First-principles data

DFT (r2SCAN) predicts that MgZnSe2 (I-42d) has an electron effective mass of 0.18 electron masses.

DFT-PBEsol predicts that LaSc$_{2}$Al$_{2}$ (P4/mbm) has a density of states within about 0.2 eV of the Fermi level of 0.939 states/eV per atom, a shear modulus (Hill average) of 46.17 GPa, a Young's modulus (Hill average) of 112.5 GPa, an elastic constant C11 of 114.5 GPa, an elastic constant C12 of 48.56 GPa and an elastic constant C13 of 35.89 GPa.

PET-OMat-S (machine-learned potential) gives a neutral Ir vacancy in MgIrAgIn (F-43m) (32-atom cell, from the pure elements) a formation energy of 0.5 eV.

r2SCAN+rVV10 gives the (100) Cd$_{3}$Zn$_{2}$S$_{2}$Te$_{3}$ surface (Imm2) (4.3 Å slab) an ionization energy of 5.3 eV.

DFT (r2SCAN) predicts that Ga$_{3}$Al$_{2}$B$_{3}$P$_{8}$ (P222) has a lattice constant a of 5.070 Å, a lattice constant b of 5.099 Å and a lattice constant c of 10.44 Å.

DFT (LDA) gives the (10$\bar{1}$0) TiPd$_{7}$Cu$_{4}$ surface (P$\bar{3}$m1) (7.4 Å slab) (remark: doubtful: it includes the strain energy of another functional's geometry) a surface energy of 2.0 J/m².

DFT-PBEsol predicts that the (010) Nb$_{2}$RhAu$_{2}$ surface (Immm) (8.0 Å slab) has a surface energy of 2.3 J/m².

hybrid DFT (HSE06) predicts that a neutral gallium self-interstitial ($\mathrm{Ga_{i}}$) in ZnGa$_{6}$SnN$_{8}$ (Pm) (supercell size: 32 atoms, reference: pure elements) (remark: doubtful: it includes the strain energy of another functional's geometry) has a formation energy of 6.7 eV.

hybrid DFT (HSE06) predicts that the (001) surface of Hf3NiGe2 (Pnma) (10.2 Å film) (remark: doubtful: it includes the strain energy of another functional's geometry) has a surface energy of 2.0 J/m².

SevenNet-l3i5 (machine-learned potential) gives Hf2WSi2 (P4/mbm) a bulk modulus of 169 GPa.

hybrid DFT (HSE06) gives the (001) CaSnF$_{6}$ surface (Fm$\bar{3}$m) (12.7 Å slab) a calculated smallest direct gap of 7.366 eV.

r2SCAN+rVV10 gives digallium tetraiodide (GaI$_{2}$) (C2) a volume of 40 Å³ per atom. Experiment gives GaI2 (R3c) a volume of 39.97 Å³/atom (diffraction).

DFT (r2SCAN) predicts that Ti$_{5}$Pd (P2/m) has a density of states within about 0.4 eV of the Fermi level of 1.336 states/eV per atom, a shear modulus (Hill average) of 37.74 GPa, a Young's modulus (Hill average) of 103.2 GPa, a Poisson's ratio (Hill average) of 0.367, a longitudinal speed of sound in a polycrystal of 5.562 km/s and a transverse speed of sound in a polycrystal of 2.548 km/s.

r2SCAN+SOC predicts that Sc$_{2}$SnN (P6$_{3}$/mmc) has a density of states within about 0.2 eV of the Fermi level of 0.302 states/eV per atom.

DFT-PBEsol gives Nb$_{2}$WSiGe$_{5}$ (C2) a longitudinal speed of sound in a polycrystal of 6.104 km/s, a transverse speed of sound in a polycrystal of 3.712 km/s and an elastic Debye temperature of 492.0 K.

r2SCAN+SOC predicts that the (001) Ir$_{2}$Si surface (Pnma) (3.8 Å slab) has a surface energy of 2.3 J/m².

SG4 predicts that K substituting for Sr in SrAgCu2Sb2 (P-3m1) (1 in 4) has a density of states within about 0.4 eV of the Fermi level of 0.389 states/eV per atom.

DFT-PBEsol gives LiMgPtSb (F-43m) a density of states within about 0.4 eV of the Fermi level of 0.152 states/eV per atom.

DFT-PBEsol gives Fe$_{6}$Al$_{2}$GaB$_{6}$ (C2/m) a formation energy of -0.4 eV per atom.

DFT-PBEsol gives Pb6Sn2Se2AsTe5 (R3m) (middle pair) (remark: doubtful: the cell, or its vacuum, may be too small for this result) an interaction energy of the pair (negative for attraction) of 0.208 eV.

DFT-PBEsol predicts that VPtGa (I4mm) has a density of states within about 0.2 eV of the Fermi level of 0.818 states/eV per atom and a mean Fermi velocity of 2.334 10⁵ m/s.

r2SCAN+rVV10 gives β-strontium carbodiimide (R$\bar{3}$m) a volume of 17 Å³ per atom. Experimentally, SrCN2 (R-3m) has a volume of 17.12 Å³/atom (293 K, diffraction).

DFT (r2SCAN) gives a neutral Mn-on-Pt antisite (4-fold site) in Y2MnPt3Al4 (P-4m2) (30-atom cell) a density of states within about 0.4 eV of the Fermi level of 0.580 states/eV per atom, a spin polarisation near the Fermi level of -2.23 %, a net spin moment of the cell of 14.02 μB and a largest spin moment on one atom of 3.772 μB.

MS0 gives the (100) In$_{2}$GaAl$_{2}$Sb$_{5}$ surface (I$\bar{4}$m2) (8.9 Å slab) an ionization energy of 4.8 eV.

DFT-PBEsol predicts that a (11$\bar{2}$0) slab of potassium lanthanum sulfide (KLaS$_{2}$) (R$\bar{3}$m) (12.7 Å slab) has an electron affinity of 2.1 eV.

hybrid DFT (HSE06) gives lithium replacing zinc (LiZn) in Y$_{2}$ZnAl (Amm2) (1 of 6 replaced) a substitution energy of 1.0 eV.

hybrid DFT (HSE06) predicts that the (10$\bar{1}$0) Y$_{2}$PtTe surface (R$\bar{3}$m) (10.6 Å slab) has a calculated band gap of 0.0 eV.

DFT-PBEsol predicts that a neutral copper interstitial ($\mathrm{Cu_{i}}$) in americium(III) oxybromide (AmOBr) (P4/nmm) (24-atom simulation cell) has a net spin moment of the cell of 49 μB and a largest spin moment on one atom of 5.366 μB.

DFT (r2SCAN) predicts that the (11$\bar{2}$0) Ir$_{2}$BiO$_{6}$ surface (P$\bar{3}$1m) (7.9 Å slab) (remark: not the ground state) has a magnetic moment of 0.2 μB per atom.

DFT-PBEsol predicts that tellurium replacing sulfur (TeS) (site 1 of 3) in silver tetrathioarsenate (Ag$_{3}$AsS$_{4}$) (Pmn2$_{1}$) (1 of 16 replaced) (remark: doubtful) has a calculated widest gap near the Fermi level of 0.710 eV.

HSE06+D3 gives a free-standing 2D crystal of CdZn$_{2}$Se$_{3}$ (P2$_{1}$/m) (1 ML) a mean distance to the nearest neighbour of 2.541 Å, a height between the outermost atoms of 3.198 Å, a lattice constant a of 4.191 Å and a lattice constant b of 12.68 Å.

DFT (LDA) gives the (11$\bar{2}$0) TiCrC surface (R3m) (10.3 Å slab) a work function of 3.3 eV.